Simulation summary

formula & symmetry & case & method & calculated bandgap energy [eV] & measured \\
\hline
tetragonal zirconium telluride Zr$_5$Te$_4$(101) slab & I4/m & 14.3 Å film & HSE06 & 0.0 & - \\
tetragonal PdCuIn$_4$ intermetallic & I422 & (100) face, 13.2 Å film & HSE06 & 0.0 & - \\
tetragonal MnNi$_2$ intermetallic & I4$_1$/amd & (001) face, 10.8 Å film & r²SCAN+rVV10 & 0.0 & - \\
orthorhombic TaNbW$_6$ intermetallic & Imm2 & (010) face, 6.7 Å film & HSE06 & 0.0 & - \\
triclinic gallium sulfide GaS$_2$ & P$\bar{1}$ & 2D sheet, 2 layers & rSCAN & 1.4 & - \\
Ti$_4$RhAg intermetallic & - & (110)-oriented slab, about 8 Å thick & r²SCAN & 0.0 & - \\
monoclinic Li$_2$BrI(010) slab & Cm & 4.3 Å film & HSE06 & 5.8 & - \\
tetragonal Ir$_4$MgZnAl$_2$ intermetallic & I4/mmm & - & LDA & 0.0 & - \\
cubic HfCoNiGa intermetallic & F$\bar{4}$3m & (110) face, 4.2 Å film & HSE06 & 0.0 & - \\
cubic YbIn$_3$ intermetallic & Pm$\bar{3}$m & (111) face, 10.5 Å film & HISS & 0.0 & - \\
monoclinic magnesium cadmium sulfide MgCdS$_2$ & Cm & - & DSH & 3.8 & - \\
hexagonal Pt$_2$Pd$_7$ intermetallic & P$\bar{6}$2m & (10$\bar{1}$0) face, 13.1 Å film & r²SCAN & 0.0 & - \\
trigonal niobium platinum sulfide Nb$_3$PtS$_8$ & P$\bar{3}$m1 & - & GFN1-xTB (tight binding) & 0.0 & - \\
CaMnIrGe2 & I-4m2 & - & r²SCAN & 0.0 & - \\
orthorhombic Ag$_2$Cs$_4$PAs & Amm2 & - & HSE06 & 1.7 & - \\
rhombohedral Pt$_7$Ag$_6$ intermetallic & R$\bar{3}$m & (10$\bar{1}$1) face, 13.5 Å film & HISS & 0.0 & - \\
orthorhombic Au$_2$Cu intermetallic & Pnma & (100) face, 8.3 Å film & HSE06 & 0.0 & - \\
Sr2IrO3 & Immm & - & HSE06 & 0.0 & - \\
SrMg5Te5Se & Cm & - & HSE06 & 1.6 & - \\
Cd4ZnSeTe4 & R3m & (11-20) surface, 4.5 Å film & PBEsol & 2.0 & - \\
hexagonal lanthanum palladium silver germanide La$_2$PdAgGe$_2$(11$\bar{2}$0) slab & P$\bar{6}$m2 & 8.8 Å film & PBEsol & 0.0 & - \\
BiBO3 & P21/c & - & HSE06 & 4.4 & - \\
triclinic cesium bismuth oxide Cs$_2$Bi$_2$O$_5$ & P1 & - & HSE06 & 2.3 & - \\
tetragonal cadmium tin selenide CdSn$_4$Se$_5$(100) slab & I4/m & 9.3 Å film & TM & 0.6 & - \\
TiTaNb2C3 & R3m & (11-20) surface, 7.8 Å film & HSE06 & 0.0 & - \\
orthorhombic Al$_2$BP$_3$ & Imm2 & - & mTASK & 1.8 & - \\
tetragonal CdTl$_2$GeSe$_4$(001) slab & I$\bar{4}$2m & 6.7 Å film & sX-LDA & 0.3 & bulk CdTl2GeSe4 (I-42m): band gap = 1.52 eV (polycrystal, 300 K, optical absorption) \\
monoclinic strontium scandium bismuth oxide Sr$_2$ScBiO$_6$(010) slab & P2$_1$/c & 5.8 Å film & PBEsol & 1.3 & - \\
tetragonal titanium tungsten silicide Ti$_2$WSi$_2$(101) slab & P4/mbm & 10.6 Å film & vdW-DF-cx & 0.0 & - \\
Sc4As3Se & Pm-3m & - & HSEsol & 0.0 & - \\
trigonal TiNi$_3$Zn$_2$ intermetallic & P$\bar{3}$m1 & (10$\bar{1}$0) face, 10.6 Å film & BEEF-vdW & 0.0 & - \\
cubic Al$_4$Rh$_4$Ir$_4$Cd$_3$Mg & P$\bar{4}$3m & - & r²SCAN & 0.0 & - \\